## Ti4Co2N (Fd-3m, No. 227)
DFT (r2SCAN) results
mass density: 6.08 g cm⁻³
formation energy ΔEcp relative to the most competing phases: 40 meV per atom
cohesive energy: 5.53 eV per atom
N(EF): 0.53 per eV per atom

## Zr2Ni2Sn (P4/mbm, No. 127)
DFT (PBE) results
formation energy from the elements: -0.6 eV per atom

## Gd2MgNi2 (P4/mbm)
DFT (r2SCAN) results
bulk modulus: 70 GPa

## WBrCl2 (Cmcm)
r²SCAN+U+rVV10 results
net magnetization: 0.0 μB per atom

## Y2AlGe3 (Pnma, No. 62)
DFT (r2SCAN) results
mass density: 5.54 g cm⁻³
formation energy ΔEcp relative to the most competing phases: 6 meV per atom
cohesive energy: 4.63 eV per atom
N(EF): 0.35 per eV per atom

## BaFeO3 (C2/m, No. 12)
r²SCAN+U results
maximum on-site magnetic moment: 1.90 μB
μ_0M_s: 0.00 T
energy advantage of parallel spin alignment over the best alternative arrangement: -1 meV per magnetic atom
experimental value: BaFeO3 (cubic perovskite, Pm-3m): saturation moment per atom = 0.7 μB (powder, in a saturating field, magnetisation)

## EuIn2As2 (P63/mmc, No. 194)
r²SCAN+rVV10 results
remark: the magnetic order is undecided
net magnetization: 1.4 μB per atom
experimental value: saturation moment per atom = 1.38 μB (single crystal, in a saturating field, 2 K, magnetization isotherm)

## NaLiBa2F6 (Cmc21, No. 36)
DFT (r2SCAN) results
volume per atom: 17 Å3/atom

## CsRb2BiF6 (R3, No. 146)
DFT (r2SCAN) results
mass density: 4.55 g cm⁻³
formation energy ΔEcp relative to the most competing phases: 10 meV per atom
cohesive energy: 3.80 eV per atom

## Mn3SnB (Pm-3m, No. 221)
DFT (r2SCAN) results
net magnetization: 2.0 μB per atom

## MgBe2As2 (P-3m1, No. 164)
DFT (PBE) results
mass density: 3.97 g cm⁻³
formation energy ΔEcp relative to the most competing phases: -51 meV per atom
cohesive energy: 3.31 eV per atom

## TiSnS3 (Pnma, No. 62)
PBEsol, at 300 K with vibrations results
PBEsol volume at 300 K including vibrational effects: 20.86 Å3/atom

## CuMoF4 (I41md)
r²SCAN+U results
weak magnetisation μ0M: 1.9 mT

## NiCr2S2Cl4 (P-1, No. 2)
DFT (r2SCAN) results
mass density: 3.23 g cm⁻³
formation energy ΔEcp relative to the most competing phases: 57 meV per atom
cohesive energy: 3.67 eV per atom

## CeZrF7 (P21)
r²SCAN+U results
bulk modulus: 46 GPa

## Li2BeS2 (Ibam, No. 72)
r²SCAN+rVV10 results
net magnetization: 0.0 μB per atom